Computed values

| crystal | symmetry | theory | volume per atom [Å³/atom] | measured |
|---|---|---|---|---|
| Ni2CrSe4 | C2/m | r²SCAN | 18.0 | - |
| KBiGeS4 | No. 14 | r²SCAN | 27.2 | volume = 26.33 Å³/atom (93 K, diffraction) |